First-principles data

DFT (r2SCAN) predicts that Ni2In-type SrF2 in P63/mmc (at 3 GPa) has a cell volume per atom of 13.5 A^3/atom. Measurements on SrF2 (Fm-3m) at ambient pressure find a volume of 15.54 Å³/atom (diffraction). MACE-MPA-0 (machine-learned potential) gives Sr2MnNbO6 (strontium manganese niobium oxide) in I4/m a cell volume per atom of 13.0 A^3/atom.